DFT results

When TaNO (P21/c) at ambient pressure is measured, the band gap is 2.5 eV. When baddeleyite-type TaNO (at 20 GPa) is calculated with DD-PBE0, the calculated VBM–CBM gap is 2.88 eV.

We ran HSE on VMnB6 [Cm, no. 8] and found that its calculated VBM–CBM gap is 0.00 eV.

When Ga3Co2Mn [P4/mmm, no. 123] is calculated with PBEsol+SOC, the calculated VBM–CBM gap is 0.00 eV.

When VMo2PtTe8 [P2/m] is calculated with HSE (remark: doubtful), the calculated VBM–CBM gap is 0.00 eV.

When delta-potassium hexafluoroaluminate is calculated with HSEsol, the calculated VBM–CBM gap is 8.45 eV.

We ran TASK on SnCl3Br [Pmn2_1, no. 31] (at 2 GPa) and found that its calculated VBM–CBM gap is 4.05 eV.

We ran PBEsol+DMFT on tetracobalt nitride (Co4N) [Pm-3m, no. 221] (uniaxially strained by +2% along [001]) and found that its calculated VBM–CBM gap is 0.00 eV.

When C12H9NOS2 [P2_1/c, no. 14] is calculated with rVV10 (remark: doubtful: the cell isn't fully relaxed), the calculated VBM–CBM gap is 2.47 eV.

We ran HSE on PdRu5Ge3 [Amm2] (on the lattice of PdPt5Ge3) and found that its calculated VBM–CBM gap is 0.00 eV.

When C4H9As7 [P2_1/m, no. 11] is calculated with r2SCAN+D4, the calculated VBM–CBM gap is 0.00 eV.

We ran HSE06+D3(BJ) on In3TeS2 [P-3m1, no. 164] and found that its calculated VBM–CBM gap is 0.00 eV.

We ran GGA-PBEsol on Ni5Ge [Cmme] (spins ferromagnetic) and found that its calculated VBM–CBM gap is 0.00 eV.

When Ti2TaS2Se4 [Cm, no. 8] ((001)-plane biaxial strain: -1%) is calculated with HSEsol, the calculated VBM–CBM gap is 0.00 eV.

When CAuClSe [Cmcm, no. 63] ((010)-plane biaxial strain: -0.5%) is calculated with rVV10, the calculated VBM–CBM gap is 1.48 eV.

When BiBa2Sb3O8 [Cm, no. 8] is calculated with HSE06+D3(BJ), the calculated VBM–CBM gap is 4.08 eV.

When PuRb2Cl6 [P-3m1, no. 164] is calculated with HSE, the calculated VBM–CBM gap is 2.87 eV.

When GaBN2 [P3m1, no. 156] is calculated with LAK, the calculated VBM–CBM gap is 0.00 eV.

When MnRhCoSi [F-43m] is calculated with r²SCAN, the calculated VBM–CBM gap is 0.00 eV.

We ran HISS+SOC on Co3PtZr2Si4 [P-4m2, no. 115] and found that its calculated VBM–CBM gap is 0.00 eV.

We ran HSE on Ir5Ru7 [P3m1] and found that its calculated VBM–CBM gap is 0.00 eV.

We ran r2SCANh on In2AgNaSe4 [C2, no. 5] and found that its calculated VBM–CBM gap is 1.63 eV.

When Ag2CoSc3 [Cmmm, no. 65] (+2.4% equibiaxial strain in (001), other strain components zero) is calculated with HSE, the calculated VBM–CBM gap is 0.00 eV.

In the lab, ZrPd2Al (Heusler, Fm-3m) shows a band gap of 0 eV (a metal, no gap). When ZrPd2Al [P63/mmc] is calculated with AM05, the calculated VBM–CBM gap is 0.00 eV.

When SnPbSeTe [Amm2, no. 38] is calculated with HISS, the calculated VBM–CBM gap is 0.38 eV.

When Sn2Ag5 [P-1, no. 2] ((010)-plane biaxial strain: +1.6%) is calculated with HSE, the calculated VBM–CBM gap is 0.00 eV.

We ran GGA-PBEsol on CuCoAgIr [P3m1, no. 156] (in the IrRhCoCu lattice) and found that its calculated VBM–CBM gap is 0.00 eV.

When unstrained CdAl2Se4 (I-4) is measured, the band gap is 3.08 eV (13 K, optical energy gap). When defect chalcopyrite CdAl2Se4 [I-4] (+1.6% biaxial strain in the (001) plane, other dimensions held) is calculated with r2SCAN+D3(BJ), the calculated VBM–CBM gap is 2.50 eV.

When Heusler NbCo2Al [Fm-3m] (at 8 GPa) is calculated with GGA-PBEsol, the calculated VBM–CBM gap is 0.00 eV.

In the lab, unstrained In2Ba3O6 (tetragonal, I4/mmm) shows a band gap of 2.8 eV (powder). When In2Ba3O6 [I4/mmm, no. 139] ((001)-plane biaxial strain: -0.8%) is calculated with HSE, the calculated VBM–CBM gap is 2.15 eV.

In the lab, Ga2Te5 (I4/m) shows a smallest direct gap of 1.36 eV (film, optical absorption corrected for scattering). When digallium pentatelluride (Ga2Te5) [I4/m, no. 87] is calculated with LDA, the calculated VBM–CBM gap is 0.92 eV.

When RhMgCa2O6 [R-3, no. 148] (-3.6% equibiaxial strain in (0001), other strain components zero) is calculated with OFR2 (remark: not the ground state), the calculated VBM–CBM gap is 0.00 eV.

When PbSnBe2P4 [I-4, no. 82] is calculated with HSE, the calculated VBM–CBM gap is 0.85 eV.